vdW-DF3-opt2 predicts that trigonal Cs3Bi2Br9 has a cell parameter a of 7.879 Å and a lattice parameter c of 9.791 Å. Experiment gives Cs3Bi2Br9 (P-3m1) a = 7.967, c = 9.842 Å (layered vacancy-ordered perovskite, 300 K, powder XRD).
vdW-DF-cx gives cubic Laves phase ScCo2 a cell parameter a of 6.792 Å. In the lab, it shows a = 6.89 Å (diffraction).
HSEsol predicts that Sr4V2O4(Se2O5)(SeO3)4 [Fdd2, orthorhombic] has a cell parameter a of 12.005 Å, a cell length b of 25.305 Å and a lattice parameter c of 12.761 Å. As measured, Sr4V2O4(Se2O5)(SeO3)4 (Fdd2) has a = 12.158, b = 25.161, c = 12.859 Å (296 K, diffraction, on the paper's own axes).
rVV10 gives CsCu2I3 [Cmcm, orthorhombic] a cell parameter a of 9.992 Å, a cell length b of 13.138 Å and a lattice parameter c of 6.387 Å. In experiments on it, a = 10.548, b = 13.172, c = 6.097 Å (diffraction, on the paper's own axes).